Compound	Symmetry	System	Method	Remark	Result	experimental value
Zn$_{2}$MgO$_{3}$	P3m1	-	LDA+U	doubtful	hole mass (harmonic mean over directions) 0.663 m_e	-
CrFeZnAl	P4mm	-	SevenNet-0 (machine-learned potential)	without LO-TO splitting	top optical phonon 276 cm⁻¹	-
WMoSe4	-	sheet	SCAN	-	ionization potential 5.42 eV	-
TiSnS3Se	P3m1	-	PBE+D3(BJ)	-	energy of formation -0.86 eV per atom	-
wurtzite LiBr	P63mc	-	GGA-PBE	-	theoretical band gap 4.92 eV	LiBr (Fm-3m): band gap = 7.9 eV
VMo$_{3}$S$_{2}$Te$_{6}$	Pmm2	-1.5% biaxial strain in the (010) plane	rev-vdW-DF2	-	longest distance from Te to its first shell of neighbours 2.750 Å; strain normal to the (010) plane 1.399 %	-
HfSiO$_{4}$	R$\bar{3}$m	-	GGA-PBEsol	-	energy of formation -2.62 eV per atom	HfSiO4 (I41/amd): formation enthalpy = -2050 kJ/mol, or -3.542 eV/atom (powder, 298 K, drop solution calorimetry)
TiSi$_{3}$C$_{4}$	P$\bar{4}$m2	-	MACE-MPA-0 (machine-learned potential)	without LO-TO splitting	top optical phonon 727 cm⁻¹	-
Al$_{2}$Ta	Cmmm	-	GGA-PBEsol	-	theoretical band gap 0.00 eV	-
MgCdSSe	P3m1	-	PET-OMAD-S+D3(BJ) (machine-learned potential)	-	volume 24.5 Å³ per atom	-
SiSSe	P3m1	+0.75% shear strain between [1-100] and [0001]	PBE+D3(BJ)	-	theoretical band gap 0.60 eV	-
CuTe	F-43m	-	GGA-PBE	without LO-TO splitting	top optical phonon 177 cm⁻¹	-
tetrataenite (FeNi)	-	-	GGA-PBE	-	density of states within about 0.2 eV of the Fermi level 0.638 states/eV per atom; mean Fermi velocity 4.685 10⁵ m/s; spin polarisation near the Fermi level -44.29 %; largest spin moment on one atom 2.633 μB	Fe0.5Ni0.5 (alloy, Fm-3m): ordered moment = 2.54 μB (single crystal, for Fe, 300 K, disordered, neutron scattering)
NiCoHfSi$_{2}$	I$\bar{4}$m2	-0.75% biaxial strain in the (100) plane	GGA-PBEsol	-	volume 13.0 Å³ per atom	-
LaLuO3	P3m1	on the lattice of LaScO3	PW91	doubtful	hole mass (harmonic mean over directions) 1.208 m_e	-
cuprite Cu$_{2}$O	-	-1.5% uniaxial strain along [001]	LDA+U	-	lowest optical phonon at the zone centre (negative if imaginary) 53.59 cm⁻¹	-
Bi$_{3}$Sr$_{2}$Na$_{5}$	I4/mmm	-	PET-OMat-S (machine-learned potential)	-	elastic constant C44 11.20 GPa; Poisson's ratio (Hill average) 0.264; longitudinal speed of sound in a polycrystal 2.699 km/s; transverse speed of sound in a polycrystal 1.529 km/s; elastic Debye temperature 152.8 K	-
In$_{6}$N$_{5}$As	Cm	-	GGA-PBE	-	volume 17.9 Å³ per atom	-
GaInSe$_{2}$	-	free-standing 2D crystal	WC	doubtful	ionization potential 5.95 eV	-
Ba$_{2}$OCl$_{2}$	Ibam	-	PBE0@PBE	-	theoretical band gap 5.38 eV	-
VZr$_{2}$C	P6$_{3}$/mmc	-	GGA-PBEsol	-	density of states within about 0.2 eV of the Fermi level 0.989 states/eV per atom; spin polarisation near the Fermi level 42.90 %; largest spin moment on one atom 1.070 μB	-
Sn$_{4}$PbSe$_{5}$	I4/mmm	-	PET-OMat-S (machine-learned potential)	-	lowest optical phonon at the zone centre (negative if imaginary) -41.70 cm⁻¹	-
AsNbO$_{4}$	Cmcm	-	WC	doubtful: it includes the strain energy of another functional's geometry	energy of formation -1.95 eV per atom	-
ZrTi3Si3Ge	Pm	-	GGA-PBE	-	density of states within about 0.2 eV of the Fermi level 0.363 states/eV per atom	-